Calculations on a Bi_Se center (site 1 of 4) in Cd3Mg3Se4Te2 (P3m1, trigonal) (substituted fraction x = 1/16) with DFT-LDA (remark: doubtful) yield a net spin moment of the cell of 0.483 μB and a largest spin moment on one atom of 0.090 μB.

Calculations on a neutral Y vacancy in YSO (Cmce) (36-atom cell, from the pure elements) with r²SCAN-L (remark: doubtful: it includes the strain energy of another functional's geometry) yield a defect formation energy of 9.82 eV.

Calculations on Au substituting for Pd in CaPt3PdB (P6/mmm) (1 in 6) with DFT (PBEsol) yield a substitution energy of -0.23 eV.

Calculations on Au2AgCuBa4O8 (I4/mmm, tetragonal) with MACE-MPA-0 (machine-learned potential) yield a volume of 18.4 Å³ per atom.

With DFT-LDA, we obtain for CdHgV2O6 (P1) (remark: doubtful: it includes the strain energy of another functional's geometry) an energy of formation of -2.04 eV per atom.

Calculations on Na substituting for Sr in SrSc2TiO6 (Pmn21) (1 in 4) with SevenNet-0+D3(BJ) (machine-learned potential) yield a substitution energy of 3.29 eV.

With BEEF-vdW, we obtain for In3Pt2PdTi3 (P-6, hexagonal) a density of states within about 0.4 eV of the Fermi level of 0.709 states/eV per atom, a spin polarisation near the Fermi level of 13.40 % and a largest spin moment on one atom of 0.404 μB.

With DFT (PBEsol), we obtain for P substituting for N (next to 6 Hf) in Hf2Ti2VN5 (R-3m) (20% P) a lattice constant a of 3.097 Å, a lattice constant c of 39.73 Å, a mean distance from the doped site to its 6 nearest neighbours of 2.574 Å and a change in volume per atom of 10.19 %.

Calculations on a sheet of LiInI4O12 with r²SCAN+D3(BJ)-ATM yield an electron affinity of 3.48 eV.

Calculations on an Ag_Au center (next to 3 Mg and 6 Sc) in AuScMg (P-62m, hexagonal) (substituted fraction x = 1/9) with DFT-LDA yield a density of states within about 0.4 eV of the Fermi level of 0.853 states/eV per atom.

When undoped CuInTe2 (I-42d) is measured, the band gap is 0.95 eV. With DD-PBE0, we obtain for a Hf_In center in copper indium telluride (I-42d, tetragonal) (substituted fraction x = 1/8) (remark: doubtful: the moment doesn't fit the electron count, so bands are partly filled on this k-mesh) a computed widest gap near the Fermi level of 0.571 eV, a computed gap between filled and empty levels of 0.000 eV, a net spin moment of the cell of 0.750 μB and a largest spin moment on one atom of 0.291 μB.

Calculations on a Ti_Sc center (next to 1 Co, 4 Rh, 6 Sc and 3 Zn) in ZnCoRh2Sc4 (R-3m, rhombohedral) (substituted fraction x = 1/16) with DFT (PBEsol) yield a substitution energy of 0.33 eV.

Calculations on the GaZn2Au(1 1 0) surface (P4/mmm, tetragonal) (slab thickness = 9.8 Å) with DFT (r2SCAN) yield a mean distance to the nearest neighbour of 2.576 Å, a distance between the film's outermost nuclei of 7.710 Å and a shortest distance between two atoms of 2.548 Å.

With r²SCAN+D4, we obtain for P substituting for S (site 3 of 4) in HgZn3S4 (Pm) (1 in 16) a substitution energy of 2.67 eV.

With HSEsol, we obtain for the NaK4At5(11-20) surface (R-3m, rhombohedral) (slab thickness = 5.0 Å) a computed smallest direct gap of 3.950 eV.

With r²SCAN+SOC, we obtain for a neutral V_N center (site 3 of 3) in Zr2HfN3 (P-6m2, hexagonal) (48-atom supercell, elemental reference states) (remark: doubtful: it includes the strain energy of another functional's geometry) a defect formation energy of 3.69 eV.